Calculated properties

According to r2SCAN, Sr<sub>6</sub>Nb<sub>2</sub>O<sub>11</sub> (P1) has a calculated energy gap of 4.04 eV.
According to r2SCAN, SrPd2Sn2 (P21/m) has a calculated energy gap of 0.00 eV.
According to HSE06, CaPtF<sub>6</sub> (R-3) has a calculated energy gap of 4.96 eV.
At the optB86b-vdW level, La<sub>5</sub>IrSe<sub>4</sub> (I4/mmm) shows a calculated energy gap of 0.00 eV.
According to r2SCAN, Al<sub>2</sub>SbP (I-42d) has a calculated energy gap of 1.51 eV.
At the DD-r2SCANH with spin-orbit coupling level, AgMgGaTe<sub>3</sub> (Cm) shows a calculated energy gap of 1.14 eV.
At the r2SCAN level, ScTaC (Pmmn) shows a calculated energy gap of 0.00 eV.
At the PBEsol level, A15 V<sub>3</sub>Si shows a calculated energy gap of 0.00 eV. Measurements on it find a band gap of 0 eV (a metal, no gap).